Simulation summary

compound	symmetry	system	method	remark	mean atomic volume [Å^3/atom]	expt.
FePtAs	P-62m	-1.2% biaxial strain in the (0001) plane	DFT-PBE	-	14.9	-
ordered HfPtS3.5Se0.5	Cm	-	DFT-PBEsol	-	20.6	-
Al7N2P3As2	Cm	at a pressure of 1.5 GPa	PET-MAD-S 1.6+D3(BJ) (machine-learned potential)	-	17.0	-
nickel bromide (NiBr2)	P-3m1	at a pressure of 3 GPa	rVV10	-	22.0	NiBr2 (R-3m) at ambient pressure: volume 24.21 Å³/atom (diffraction)
Sn2GeSiO6	R3	-	DFT-PBEsol	-	14.1	-
ordered NbS0.5Se1.5	P3m1	-	PBE+D3(BJ)	-	19.9	-
fcc Fe	Fm-3m	-	DFT-PBEsol	not the ground state; doubtful	9.9	volume 11.89 Å³/atom (diffraction)
GaGe2SbTe5	P3m1	-	rev-vdW-DF2	-	28.4	-
AuSbAsCl	P3m1	at a pressure of 6 GPa	DFT (LDA)	-	20.1	-
ordered MoS0.75Te1.25	Cm	uniaxial strain ε = -3.6% along [010]	rVV10	-	23.3	-
KScTi2O6	Amm2	-	SevenNet-0 (machine-learned potential)	-	12.2	-
YLuO3	R3c	uniaxial strain ε = -1.5% along [11-20]	DFT-PBEsol	-	13.8	-